compound	symmetry	system	measured	functional	remark	result
TiVCSi	P3̄m1	uniaxial strain ε = -2.4% along [0001]	-	r2SCAN+rVV10	-	mean atomic volume 12 Å3/atom
AgCu₃Al₃	R3m	-	-	vdW-DF2	-	computed band gap 0.0 eV
CaGa₄O₇	C2/c	-	-	r²SCAN	doubtful	hole conductivity effective mass (directional harmonic mean) 1.821 mₑ
ordered W₀.₅Mo₀.₅S₂	Pmmn	-	-	r2SCAN+D3(BJ)	-	mean atomic volume 18 Å3/atom
CaZrNb₂O₈	I4̄m2	+4.5% [110]/[001] shear strain	-	PET-OMAD-S (machine-learned potential)	-	strain-induced change in total energy 1.677 meV atom⁻¹; tangential stress 0.955 GPa
germanium disulphide (GeS₂)	I4̄2d	-	-	PBEsol	-	electron band mass 0.82 mₑ
CuAl2O4	Fd-3m	at 6 GPa	CuAl2O4 (Fd-3m) at ambient pressure: volume = 9.33 Å³/atom (diffraction)	r²SCAN	-	mean atomic volume 9 Å3/atom
C₁₀H₁₀Cl₂HgN₆O₂	P1̄	at 6 GPa	-	LDA	-	hole conductivity effective mass (directional harmonic mean) 1.310 mₑ
Sc₂AuAl₃	P3m1	-	-	PET-MAD-S 1.6 (machine-learned potential)	-	elastic stiffness coefficient c44 63.05 GPa; νH 0.228; polycrystalline longitudinal sound velocity 5.249 km s⁻¹; vt (polycrystal) 3.115 km s⁻¹; Debye temperature ΘD from the average sound velocity 388.3 K
CoIr₄Zn	P4/mmm	-	-	PET-OMat-S (machine-learned potential)	-	minimum optical phonon frequency ω_min at the Γ point (imaginary modes negative) 58.61 cm⁻¹
MnFe2Si3	Cmmm	-	-	HSE06	-	N(E) within ~0.2 eV of EF 0.238 states/eV per atom; spin polarization near EF 13.37 %; maximum atom-resolved spin moment 2.862 μB
ordered In₀.₅Al₀.₅Sb	R3m	-	-	r²SCAN	-	mean atomic volume 32 Å3/atom
HfNb₂Si₃Ge₃	C2	-	-	r²SCAN	-	mean distance d_avg of the 10 nearest atoms from the Hf site 2.789 Å
InGa₆P₄Sb₃	Cm	uniaxial strain ε = +0.5% along [010]	-	r2SCANh	-	computed lowest direct bandgap 0.853 eV; median photon energy of the optical transitions 4.350 eV
VScO₃	P6₃/mmc	-	-	PBEsol	-	formation enthalpy -2.7 eV per atom
Pb₂Hg₃SeTe₄	I4mm	-	-	HSE06	doubtful: it includes the strain energy of another functional's geometry	formation enthalpy -0.2 eV per atom
Ge₂SnS₃	P3̄m1	-	-	LDA	-	minimum optical phonon frequency ω_min at the Γ point (imaginary modes negative) -38.98 cm⁻¹
AgHg₂InSe₄	C2	-	-	PET-MAD-S 1.6 (machine-learned potential)	-	total energy with respect to the I4̄2m-ordered phase 2.512 meV atom⁻¹
Cu₂MoSe₄	C2	-	-	PET-OMat-S (machine-learned potential)	doubtful: it includes the strain energy of another functional's geometry	total energy with respect to the I4̄2m-ordered phase 94.01 meV atom⁻¹
Ir₄AgCu	Amm2	-	-	vdW-DF-C09	-	N(E) within ~0.2 eV of EF 1.232 states/eV per atom
Mn₂IrCo₂PdAl₂	P4̄m2	-	-	optPBE-vdW	-	magnetic moment per atom 1.1 μB/atom
Cd₃Se₂Te	P3m1	-	-	HSEsol	-	computed lowest direct bandgap 0.820 eV
Ba₂RuCoO₆	C2/m	same cell size and shape as Sr₂RuCoO₆	-	HSE06	-	maximum atom-resolved spin moment 1.909 μB
In4AsSb3	R3m	on the lattice of In4PSb3	-	PBEsol	-	N(E) within ~0.2 eV of EF 0.044 states/eV per atom
fluorite-type tin(IV) oxide	-	-	SnO2 (P42/mnm): bulk modulus = 205 GPa	vdW-DF2	-	incompressibility 158 GPa
C₄H₅BrN₂O	P1̄	-	-	r2SCAN+D3(BJ)	without LO-TO splitting	highest phonon wavenumber at q = 0 (without LO–TO splitting) 3620 cm⁻¹
La₂NdAg	I4/mmm	-	-	PET-OMat-S (machine-learned potential)	-	G_VRH 17.61 GPa; Hill Young's modulus EH 44.48 GPa; elastic stiffness coefficient c11 57.12 GPa; elastic stiffness coefficient c12 19.24 GPa; elastic stiffness coefficient c13 24.81 GPa; elastic stiffness coefficient c33 35.15 GPa
Y₂Sc₆SbAs₇	Imm2	-	-	PBEsol	-	formation enthalpy -1.4 eV per atom
Zr₂RuGe₂	P4/mbm	-	-	r²SCAN	-	N(E) within ~0.2 eV of EF 0.309 states/eV per atom
SiSn	P63mc	-	-	HSE06	-	computed band gap 0.9 eV
TiMoSiC3	P3m1	-	-	PBEsol	-	formation enthalpy 0.1 eV per atom
AgGaSO	C2	-	-	evGW@r2SCAN	doubtful: a label or description may not fit the structure that was computed	computed band gap 1.4 eV